Calculated properties

At the PET-MAD-S 1.6 (machine-learned potential) level, AlB2-type TaB2 (-2% biaxial strain in the (11-20) plane) (remark: without LO-TO splitting) shows an ω_max(Γ) of 890 cm^-1.
According to PBEsol, B1 NaCl (+1.5% biaxial strain in the (001) plane, other dimensions held) (remark: doubtful; without LO-TO splitting) has an ω_max(Γ) of 173 cm^-1. Experiment gives NaCl (Fm-3m) a highest zone-centre phonon of 164 cm⁻¹ (film, far-infrared transmission).
At the PET-OMAD-S (machine-learned potential) level, B2 CaCd in Pm-3m (remark: without LO-TO splitting) shows an ω_max(Γ) of 151 cm^-1.
At the PBEsol level, the indium aluminum nitride In2AlN3 in I-4m2, no. 119 (+3.6% uniaxial strain along [001]) (remark: without LO-TO splitting) shows an ω_max(Γ) of 652 cm^-1.
At the LDA level, 3R-LaCuO2 (remark: without LO-TO splitting) shows an ω_max(Γ) of 673 cm^-1. In the lab, LaCuO2 (R-3m) shows a highest zone-centre phonon of 652 cm⁻¹ (3-layer polytype, powder, Raman).
At the PBEsol level, gray antimony (Sb) (remark: without LO-TO splitting) shows an ω_max(Γ) of 139 cm^-1. Experimentally, it has a highest zone-centre phonon of 150.8 cm⁻¹ (single crystal, 290 K, femtosecond pump-probe reflectivity).
According to PBEsol, the titanium aluminum nitride TiAlN in I-4m2, no. 119 (remark: without LO-TO splitting) has an ω_max(Γ) of 665 cm^-1.
At the rev-vdW-DF2 level, Al2SeS in R3m, no. 160 (remark: without LO-TO splitting) shows an ω_max(Γ) of 467 cm^-1.
At the PBEsol level, Li2SiN2 in I4/mmm (remark: without LO-TO splitting) shows an ω_max(Γ) of 1258 cm^-1.
According to PBEsol, Ca3BN3 in P4/mmm, no. 123 (-1.2% biaxial strain in the (001) plane) (remark: without LO-TO splitting) has an ω_max(Γ) of 1706 cm^-1.
According to PET-MAD-S 1.6 (machine-learned potential), hcp Ag in P63/mmc (+1% biaxial strain in the (0001) plane, other dimensions held) (remark: without LO-TO splitting) has an ω_max(Γ) of 155 cm^-1.
According to LDA, half-Heusler LuPdSb in F-43m (remark: without LO-TO splitting) has an ω_max(Γ) of 168 cm^-1.
At the PBEsol level, intermetallic NaAg2 in Fd-3m, no. 227 (remark: without LO-TO splitting) shows an ω_max(Γ) of 222 cm^-1.
According to PBEsol, anatase TiO2 (remark: without LO-TO splitting) has an ω_max(Γ) of 622 cm^-1. Measurements on it find a highest zone-centre phonon of 639 cm⁻¹ (anatase, powder, Raman).
According to SevenNet-0 (machine-learned potential), the hafnium zirconium titanium nitride HfZrTi2N4 in P4mm, no. 99 (remark: without LO-TO splitting) has an ω_max(Γ) of 606 cm^-1.
At the PBEsol level, the gallium aluminum antimonide Ga2AlSb3 in I-4m2, no. 119 (remark: without LO-TO splitting) shows an ω_max(Γ) of 327 cm^-1.
At the PET-OMAD-S (machine-learned potential) level, hcp Sc (remark: without LO-TO splitting) shows an ω_max(Γ) of 190 cm^-1. When Sc (P63/mmc) is measured, the highest zone-centre phonon is 230.5 cm⁻¹ (inelastic neutron scattering).
At the LDA level, L12 YIn3 (+1% biaxial strain in the (001) plane) (remark: without LO-TO splitting) shows an ω_max(Γ) of 172 cm^-1.
According to PBE, rocksalt NaI (remark: without LO-TO splitting) has an ω_max(Γ) of 103 cm^-1. In the lab, NaI (Fm-3m) shows a highest zone-centre phonon of 115 cm⁻¹ (film, far-infrared transmission).
At the PET-OMAD-S (machine-learned potential) level, intermetallic Al2NbRu3 in P4/mmm, no. 123 (remark: without LO-TO splitting) shows an ω_max(Γ) of 376 cm^-1.
At the PBEsol level, alpha-Ge (remark: without LO-TO splitting) shows an ω_max(Γ) of 286 cm^-1. Experimentally, Ge (Fd-3m) has a highest zone-centre phonon of 300.7 cm⁻¹ (diamond, single crystal, 298 K, Raman scattering).
According to PBEsol, HgZn2S2Te in P3m1, no. 156 (remark: without LO-TO splitting) has an ω_max(Γ) of 317 cm^-1.
At the PET-OMAD-S (machine-learned potential) level, NbRu2Ta in Fm-3m (remark: without LO-TO splitting) shows an ω_max(Γ) of 184 cm^-1.
According to PBEsol, zinc-blende GaSb in F-43m (remark: without LO-TO splitting) has an ω_max(Γ) of 220 cm^-1. Experiment gives it a highest zone-centre phonon of 225.6 cm⁻¹ (zinc blende, Raman scattering).